Within PBEsol, NaTiS2 (space group P-3m1) is found to have an average volume per atom of 17.6 Å^3/atom. Measurements on NaTiS2 (R-3m) find a volume of 17.87 Å³/atom (diffraction).
Within r2SCAN, Ga4PAsSb2 (space group Cm) is found to have an average volume per atom of 25.1 Å^3/atom.
Within TASK, GaLuO3 (space group Cmcm) is found to have a harmonic average of the effective mass of holes over crystal directions of 1.258 m_e.
Within PBEsol, SrMgAuSi2 (space group I-4m2) is found to have a K_0 of 76 GPa.
HfPt2S6 (space group C2/m) was studied in vdW-DF-C09 (remark: doubtful: it includes the strain energy of another functional's geometry), where its formation energy equals -0.96 eV per atom.
Within SevenNet-l3i5 (machine-learned potential), BaInVF6 (space group P312) (remark: without LO-TO splitting) is found to have a maximum zone-center phonon frequency (no LO-TO splitting) of 443 1/cm.
AgNi8In3 (space group R3m) was studied in PET-OMat-S (machine-learned potential), where its formation energy equals -0.01 eV per atom.
Within r2SCAN, RhNi3Ag4 (space group R3m) is found to have a net magnetization of 0.32 μB/atom.
Within r2SCAN, ordered Sc0.6Ga0.4N (space group I-4m2) (in the unit cell of In3Ga2N5) is found to have a K_0 of 135 GPa.
Within HLE16, monoclinic Bi2O3 (ε_biax = +4.5% in the (001) plane) is found to have a theoretical E_gap of 3.22 eV. As measured, unstrained Bi2O3 (α, monoclinic, P21/c) has a band gap of 2.8 eV.
Within PBEsol, Pb2Hg3SSe4 (space group R3m) is found to have an average electron effective mass of 0.16 m_e.
C2N2Te3 (space group Pnma) was studied in MS-PBEl, where its theoretical E_gap equals 1.69 eV.
Within HSE06+D3, KSbI4 (space group C2/m) (+1.5% biaxial strain in (100), no Poisson relaxation) is found to have a theoretical minimum vertical band gap of 2.193 eV, a strain energy E_s of 1.451 meV atom⁻¹ and an average of the two in-plane principal stresses (tension taken as positive) of 0.361 GPa.
WFe2Ni (space group P4/mmm) (+1.6% biaxial strain in the (001) plane) was studied in PBEsol, where its average of the two in-plane principal stresses (tension taken as positive) equals 4.673 GPa.
Within r2SCAN+rVV10, Lu2SeO5 (space group Aem2) (remark: doubtful: it includes the strain energy of another functional's geometry) is found to have a formation energy of -2.78 eV per atom.
Within rigid-ion Morse (force field), ZrGe2O6 (space group P-31m) is found to have a lowest zone-center optical phonon frequency (negative if imaginary) of 192.4 1/cm.
Within PBEsol, Cd6TiO8 (space group Fm-3m) (pressurized to 2 GPa) is found to have an average volume per atom of 13.2 Å^3/atom.
Within r2SCAN, Pt2NiSn (space group P4/mmm) is found to have a Debye temperature from elastic constants of 302.8 K.
Within r2SCAN, NaLiZnSe2 (space group P3m1) is found to have a formation energy of -1.18 eV per atom.
CuV3O8 (space group C2/m) (ε_biax = +1% in the (010) plane) was studied in TASK (remark: doubtful: the result may have an error that comes from the set-up or the analysis), where its net magnetization equals 0.13 μB/atom.
Within r2SCAN+D3(BJ), CS2 (space group Pnma) (pressurized to 2 GPa) is found to have an average volume per atom of 21.9 Å^3/atom.
Within vdW-DF-cx, C24H16F4I2N2 (space group P-1) (uniaxial [010] strain of +2.4%) (remark: doubtful) is found to have an average electron effective mass of 6.55 m_e.
Ag5SbS4 (space group C2/m) (uniaxial [100] strain of -1%) was studied in MACE-MPA-0 (machine-learned potential), where its strain energy E_s equals 0.164 meV atom⁻¹ and its uniaxial stress σ (positive in tension) equals -0.172 GPa.
Within r2SCAN, In5NAs4 (space group I4/mmm) is found to have a formation energy of 0.03 eV per atom.
Within PBEsol, CaCd2P2 (space group P-3m1) (ε_biax = -2% in the (0001) plane) (remark: without LO-TO splitting) is found to have a maximum zone-center phonon frequency (no LO-TO splitting) of 269 1/cm.
Within HSE06, Y4Ir7Si6 (space group Im-3m) is found to have a formation energy of -1.19 eV per atom.
monoclinic KO3Cl was studied in AM05, where its average volume per atom equals 17.9 Å^3/atom. When it is measured, the volume is 17.05 Å³/atom (diffraction).
Pb2YSbO6 (space group Fm-3m) was studied in LDA (remark: doubtful), where its harmonic average of the effective mass of holes over crystal directions equals 1.676 m_e.
Co3PtAl4 (space group Pmmm) was studied in HSE06, where its theoretical E_gap equals 0.00 eV.
Ta4GaB (space group P4/mcc) was studied in PBEsol, where its average volume per atom equals 15.0 Å^3/atom.
Within PET-OMAD-S (machine-learned potential), B7N2P3As2 (space group R3m) is found to have a formation energy of -0.14 eV per atom.
GeCPb6 (space group Cmm2) was studied in v2-sregTM, where its theoretical E_gap equals 0.00 eV.